Simulation summary

With optB88-vdW, we obtain for K (space group Im-3m) a cell parameter a of 5.162 Å. In experiments on it, a = 5.23 Å.
With DFT-HSE06, we obtain for thortveitite-type Mn2P2O7 (space group C2/m) a formation energy per atom of -2.32 eV atom⁻¹.
With B3LYP, we obtain for lillianite Pb₃Bi₂S₆ (remark: it relaxed far from the starting structure) a formation energy per atom of -0.49 eV atom⁻¹.
Calculations on scheelite-type strontium molybdate with DFT-r2SCAN yield a calculated minimum direct band gap of 4.15 eV.
Calculations on K2Hg3Sn2S8 (space group Aea2) with r²SCAN0 yield a formation energy per atom of -0.70 eV atom⁻¹.
Calculations on double perovskite barium yttrium tantalate (space group Fm3̄m, no. 225) with PBE+D3 (remark: of the electrons alone, at long wavelengths) yield an index of refraction of 2.15 and a birefringence of 0.000.
Calculations on RbAg₂SbS₄ (space group P3₂21, no. 154) (geometry optimized at the r²SCAN+rVV10 level) with HSE06 with spin-orbit coupling yield a calculated energy gap of 1.72 eV.
Calculations on La₄FeSb₂S₁₀ (space group Pbcm, no. 57) with r²SCANh yield a formation energy per atom of -1.70 eV atom⁻¹.
With revPBE, we obtain for EuRu₄Sb₁₂ (space group Im3̄, no. 204) a spin moment at the Eu site of 6.82 Bohr magnetons.
Calculations on antifluorite beryllium carbide with r²SCAN0 yield a calculated energy gap of 2.82 eV.
Calculations on orthorhombic dinickel silicide with r²SCANh yield a cell volume per atom of 10.6 Å³/atom. Experimentally, Ni2Si (Pnma) has a volume of 10.87 Å³/atom (diffraction).
Calculations on TbFeO3 (space group Pnma) with DFT-PBE yield a cell volume per atom of 11.5 Å³/atom. As measured, it has a volume of 11.39 Å³/atom (diffraction).
Calculations on sodium indate (space group R3̄m, no. 166) with r²SCANh yield a formation energy per atom of -1.88 eV atom⁻¹.
With optB86b-vdW, we obtain for Mg₂Cu (space group Fddd, no. 70) a cell parameter a of 5.245 Å, a cell length b of 8.985 Å and a c lattice constant of 18.231 Å. In experiments on it, a = 9.07 Å (oF48, on the paper's own axes).
With optB88-vdW, we obtain for senarmontite (antimony trioxide) a cell parameter a of 11.217 Å. In experiments on it, a = 11.16 Å (D6_1 (cubic), diffraction).
With DFT-PBEsol, we obtain for D019 YAl3 (space group P63/mmc) a cell parameter a of 6.205 Å and a c lattice constant of 4.599 Å. As measured, YAl3 (P63/mmc) has a = 6.276, c = 4.582 Å.